1. rhombohedral perovskite LAO, temperature: 300: PBEsol lattice thermal conductivity along the most conductive direction at 300 K from the Boltzmann transport equation with PBEsol 8.94 W m⁻¹ K⁻¹, directionally averaged isotopically pure lattice thermal conductivity κ_lat at 300 K from the Boltzmann transport equation with the PBEsol functional 7.70 W m⁻¹ K⁻¹, proportion of heat-carrying phonon scattering caused by 4-phonon interactions at 300 K (Peierls-Boltzmann equation, DFT-PBEsol) 11.2 %, Λ50 (PBEsol phonon BTE, 300 K) 3.3 nm, κ_lat (a axis, 300 K, PBEsol BTE) 7.07 W m⁻¹ K⁻¹, b-axis lattice thermal conductivity κ_lat at 300 K (PBEsol, phonon BTE) 7.07 W m⁻¹ K⁻¹; vs experimental value: thermal conductivity 11.5 W/(m K) (295 K, dc heated bar)
2. cubic ordered CdSe0.75S0.25 (P-43m), temperature: 300: PBEsol lattice thermal conductivity along the most conductive direction at 300 K from the Boltzmann transport equation with PBEsol 6.90 W m⁻¹ K⁻¹, directionally averaged isotopically pure lattice thermal conductivity κ_lat at 300 K from the Boltzmann transport equation with the PBEsol functional 7.01 W m⁻¹ K⁻¹, proportion of heat-carrying phonon scattering caused by 4-phonon interactions at 300 K (Peierls-Boltzmann equation, DFT-PBEsol) 46.1 %, Λ50 (PBEsol phonon BTE, 300 K) 220.0 nm, κ_lat (a axis, 300 K, PBEsol BTE) 6.90 W m⁻¹ K⁻¹, b-axis lattice thermal conductivity κ_lat at 300 K (PBEsol, phonon BTE) 6.90 W m⁻¹ K⁻¹
3. zircon-type LuVO4 (I41/amd), temperature: 300: PBEsol lattice thermal conductivity along the most conductive direction at 300 K from the Boltzmann transport equation with PBEsol 6.85 W m⁻¹ K⁻¹, directionally averaged isotopically pure lattice thermal conductivity κ_lat at 300 K from the Boltzmann transport equation with the PBEsol functional 6.14 W m⁻¹ K⁻¹, proportion of heat-carrying phonon scattering caused by 4-phonon interactions at 300 K (Peierls-Boltzmann equation, DFT-PBEsol) 7.0 %, Λ50 (PBEsol phonon BTE, 300 K) 23.5 nm, κ_lat (a axis, 300 K, PBEsol BTE) 5.77 W m⁻¹ K⁻¹, b-axis lattice thermal conductivity κ_lat at 300 K (PBEsol, phonon BTE) 5.77 W m⁻¹ K⁻¹; vs experimental value: thermal conductivity 7.5 W/(m K) (single crystal, along a, undoped, approximate literature average)
4. trigonal MgZn2As2 (P-3m1), temperature: 300: PBEsol lattice thermal conductivity along the most conductive direction at 300 K from the Boltzmann transport equation with PBEsol 2.95 W m⁻¹ K⁻¹, directionally averaged isotopically pure lattice thermal conductivity κ_lat at 300 K from the Boltzmann transport equation with the PBEsol functional 2.65 W m⁻¹ K⁻¹, proportion of heat-carrying phonon scattering caused by 4-phonon interactions at 300 K (Peierls-Boltzmann equation, DFT-PBEsol) 14.0 %, Λ50 (PBEsol phonon BTE, 300 K) 12.6 nm, κ_lat (a axis, 300 K, PBEsol BTE) 2.95 W m⁻¹ K⁻¹, b-axis lattice thermal conductivity κ_lat at 300 K (PBEsol, phonon BTE) 2.95 W m⁻¹ K⁻¹
5. LiMoO2 (P-1), temperature: 300: PBEsol lattice thermal conductivity along the most conductive direction at 300 K from the Boltzmann transport equation with PBEsol 6.99 W m⁻¹ K⁻¹, directionally averaged isotopically pure lattice thermal conductivity κ_lat at 300 K from the Boltzmann transport equation with the PBEsol functional 5.35 W m⁻¹ K⁻¹, proportion of heat-carrying phonon scattering caused by 4-phonon interactions at 300 K (Peierls-Boltzmann equation, DFT-PBEsol) 23.3 %, Λ50 (PBEsol phonon BTE, 300 K) 20.6 nm, κ_lat (a axis, 300 K, PBEsol BTE) 6.97 W m⁻¹ K⁻¹, b-axis lattice thermal conductivity κ_lat at 300 K (PBEsol, phonon BTE) 6.03 W m⁻¹ K⁻¹
6. monoclinic Cs5SnP3 (P21/c), temperature: 300: PBEsol lattice thermal conductivity along the most conductive direction at 300 K from the Boltzmann transport equation with PBEsol 0.21 W m⁻¹ K⁻¹, directionally averaged isotopically pure lattice thermal conductivity κ_lat at 300 K from the Boltzmann transport equation with the PBEsol functional 0.20 W m⁻¹ K⁻¹, proportion of heat-carrying phonon scattering caused by 4-phonon interactions at 300 K (Peierls-Boltzmann equation, DFT-PBEsol) 19.9 %, Λ50 (PBEsol phonon BTE, 300 K) 1.4 nm, κ_lat (a axis, 300 K, PBEsol BTE) 0.18 W m⁻¹ K⁻¹, b-axis lattice thermal conductivity κ_lat at 300 K (PBEsol, phonon BTE) 0.21 W m⁻¹ K⁻¹
7. wurtzite ZnS (P63mc), temperature: 300: PBEsol lattice thermal conductivity along the most conductive direction at 300 K from the Boltzmann transport equation with PBEsol 41.29 W m⁻¹ K⁻¹, directionally averaged isotopically pure lattice thermal conductivity κ_lat at 300 K from the Boltzmann transport equation with the PBEsol functional 43.88 W m⁻¹ K⁻¹, proportion of heat-carrying phonon scattering caused by 4-phonon interactions at 300 K (Peierls-Boltzmann equation, DFT-PBEsol) 27.2 %, Λ50 (PBEsol phonon BTE, 300 K) 376.8 nm, κ_lat (a axis, 300 K, PBEsol BTE) 37.82 W m⁻¹ K⁻¹, b-axis lattice thermal conductivity κ_lat at 300 K (PBEsol, phonon BTE) 37.82 W m⁻¹ K⁻¹; vs experimental value: ZnS (wurtzite, P63mc): thermal conductivity 27 W/(m K) (in the basal plane)
8. LiMgAlF6 (P312), temperature: 300: PBEsol lattice thermal conductivity along the most conductive direction at 300 K from the Boltzmann transport equation with PBEsol 6.78 W m⁻¹ K⁻¹, directionally averaged isotopically pure lattice thermal conductivity κ_lat at 300 K from the Boltzmann transport equation with the PBEsol functional 6.61 W m⁻¹ K⁻¹, proportion of heat-carrying phonon scattering caused by 4-phonon interactions at 300 K (Peierls-Boltzmann equation, DFT-PBEsol) 6.0 %, Λ50 (PBEsol phonon BTE, 300 K) 15.9 nm, κ_lat (a axis, 300 K, PBEsol BTE) 6.48 W m⁻¹ K⁻¹, b-axis lattice thermal conductivity κ_lat at 300 K (PBEsol, phonon BTE) 6.48 W m⁻¹ K⁻¹
9. tetragonal TlBa2Sr2V3O12 (I41/acd), temperature: 300: PBEsol lattice thermal conductivity along the most conductive direction at 300 K from the Boltzmann transport equation with PBEsol 0.92 W m⁻¹ K⁻¹, directionally averaged isotopically pure lattice thermal conductivity κ_lat at 300 K from the Boltzmann transport equation with the PBEsol functional 0.89 W m⁻¹ K⁻¹, proportion of heat-carrying phonon scattering caused by 4-phonon interactions at 300 K (Peierls-Boltzmann equation, DFT-PBEsol) 11.1 %, Λ50 (PBEsol phonon BTE, 300 K) 3.4 nm, κ_lat (a axis, 300 K, PBEsol BTE) 0.92 W m⁻¹ K⁻¹, b-axis lattice thermal conductivity κ_lat at 300 K (PBEsol, phonon BTE) 0.92 W m⁻¹ K⁻¹
10. tetragonal Sr4PtAs2 (I-42d), temperature: 300: PBEsol lattice thermal conductivity along the most conductive direction at 300 K from the Boltzmann transport equation with PBEsol 1.16 W m⁻¹ K⁻¹, directionally averaged isotopically pure lattice thermal conductivity κ_lat at 300 K from the Boltzmann transport equation with the PBEsol functional 1.01 W m⁻¹ K⁻¹, proportion of heat-carrying phonon scattering caused by 4-phonon interactions at 300 K (Peierls-Boltzmann equation, DFT-PBEsol) 11.3 %, Λ50 (PBEsol phonon BTE, 300 K) 4.9 nm, κ_lat (a axis, 300 K, PBEsol BTE) 0.94 W m⁻¹ K⁻¹, b-axis lattice thermal conductivity κ_lat at 300 K (PBEsol, phonon BTE) 0.94 W m⁻¹ K⁻¹
11. orthorhombic Fe2Al2As2O9 (Pbam), temperature: 300: PBEsol (remark: without scattering by spins) lattice thermal conductivity along the most conductive direction at 300 K from the Boltzmann transport equation with PBEsol 9.85 W m⁻¹ K⁻¹, directionally averaged isotopically pure lattice thermal conductivity κ_lat at 300 K from the Boltzmann transport equation with the PBEsol functional 7.74 W m⁻¹ K⁻¹, κ_lat (a axis, 300 K, PBEsol BTE) 5.06 W m⁻¹ K⁻¹, b-axis lattice thermal conductivity κ_lat at 300 K (PBEsol, phonon BTE) 8.12 W m⁻¹ K⁻¹, phonon contribution to the thermal conductivity along c at 300 K (Peierls–Boltzmann equation, GGA-PBEsol) 9.85 W m⁻¹ K⁻¹
12. zincblende Ge0.5Si0.5, temperature: 300: PBEsol lattice thermal conductivity along the most conductive direction at 300 K from the Boltzmann transport equation with PBEsol 114.60 W m⁻¹ K⁻¹, directionally averaged isotopically pure lattice thermal conductivity κ_lat at 300 K from the Boltzmann transport equation with the PBEsol functional 156.30 W m⁻¹ K⁻¹, proportion of heat-carrying phonon scattering caused by 4-phonon interactions at 300 K (Peierls-Boltzmann equation, DFT-PBEsol) 16.3 %, Λ50 (PBEsol phonon BTE, 300 K) 897.6 nm, κ_lat (a axis, 300 K, PBEsol BTE) 114.60 W m⁻¹ K⁻¹, b-axis lattice thermal conductivity κ_lat at 300 K (PBEsol, phonon BTE) 114.60 W m⁻¹ K⁻¹